| Compound | Space group | System | Functional | Remark | Result | lab value |
|---|---|---|---|---|---|---|
| TiV2Ru | F-43m | 3 GPa | HISS | - | minimum optical phonon frequency ω_min at the Γ point (imaginary modes negative) 148.4 cm-1 | - |
| ScAlCl6 | C2 | on the lattice of YAlCl6 | HSE06+D3 | - | average nearest-neighbor distance 2.369 Å; ⟨d⟩ from the Sc site to its 6 NNs 2.522 Å | - |
| V2NbFe | P4/mmm | - | DFT-PBEsol | - | density of states N(E) averaged over approximately E_F ± 0.2 eV 0.893 states/eV per atom; average band velocity magnitude at E_F 3.495 10⁵ m/s; spin polarization ratio near the Fermi energy 19.83 %; largest on-site spin moment 0.948 Bohr magnetons | - |
| Na2KPS4 | I-42m | - | DFT-r2SCAN | - | formation energy -1.11 eV atom⁻¹ | - |
| Cu2MnSnSSe3 | Cm | - | DFT-r2SCAN | - | volume per atom 22.8 Å³/atom | - |
| α-BiFeO3 | - | - | SCAN+rVV10 | - | computed band-gap energy 1.77 eV | - |
| CaNi2GaSi | I4mm | - | DFT-PBEsol | - | elastic modulus C33 145.6 GPa; elastic modulus C44 52.01 GPa; free-carrier plasma energy averaged over all directions 5.272 eV; in-plane Drude plasma frequency 5.403 eV; bare c-axis plasma frequency ω_p,c 5.001 eV; direction-averaged ρλ 9.613 10⁻¹⁶ Ω m² | - |
| Ge2N2O | Cmc2_1 | - | r2SCAN+D3(BJ) | - | volume per atom 13.6 Å³/atom | volume 13.68 Å³/atom (diffraction) |
| TeBr3 | Cm | 0.5 GPa | DFT (LDA) | - | computed band-gap energy 1.99 eV | - |
| TiPtS2Se2 | P-3m1 | - | r2SCAN+D3(BJ) | - | computed band-gap energy 0.00 eV | - |
| ordered Sc0.5In0.5N | Pmmn | uniaxially strained by -2% along [001] | OFR2 | - | E_strain 4.794 meV atom⁻¹; stress along the uniaxial loading direction (positive for tension) -6.378 GPa | - |
| ZrRh2Ni | P4/mmm | - | DFT-HSE06 | - | minimum optical phonon frequency ω_min at the Γ point (imaginary modes negative) 161.3 cm-1 | - |
| Sr2OIBr | Ima2 | under biaxial strain of +1.5% in the (100) plane | MACE-MPA-0 (machine-learned potential) | - | E_strain 2.052 meV atom⁻¹; direction-averaged in-plane stress σ_ip (positive for tension) 0.674 GPa | - |
| Nb2RuMo4 | R3m | - | SevenNet-l3i5 (machine-learned potential) | - | G_H 53.18 GPa; Hill-averaged Young's modulus 148.0 GPa; elastic modulus C11 304.9 GPa; elastic modulus C12 191.7 GPa; elastic modulus C13 182.1 GPa; elastic modulus C33 318.1 GPa | - |
| CdZrSeO6 | P312 | - | DFT-PBEsol | - | computed band-gap energy 1.13 eV | - |
| hexagonal Ga2S3 | P6_1 | under biaxial strain of +2% in the (0001) plane | DD-r2SCANH | - | computed smallest direct gap 3.506 eV | unstrained Ga2S3 (Cc): band gap 3.2 eV |
| AgZrSe2 | P-3m1 | - | DFT-HSE06 | - | formation energy -0.99 eV atom⁻¹ | - |
| MgFe2SiP | I4mm | - | vdW-DF2 | - | formation energy -0.30 eV atom⁻¹ | - |
| TiNb2V | F-43m | - | DFT-HSE06 | - | minimum optical phonon frequency ω_min at the Γ point (imaginary modes negative) -54.89 cm-1 | - |
| Ba2WO5 | Pnma | - | DFT-PBEsol | without LO-TO splitting | highest optical phonon frequency at Γ 829 cm-1 | - |
| MgHf3N4 | Pm-3m | - | DFT-PBEsol | - | formation energy -1.76 eV atom⁻¹ | - |
| Hg3Zn3Se2S2Te2 | Cm | - | Stillinger-Weber (force field) | - | volume per atom 26.2 Å³/atom | - |
| Sr2CAs2BrI | Cm | - | DFT-r2SCAN | - | volume per atom 32.9 Å³/atom | - |
| Ba2SF2 | P-3m1 | - | TASK | doubtful | directional harmonic mean hole mass ⟨1/m_h*⟩⁻¹ 3.115 mₑ | - |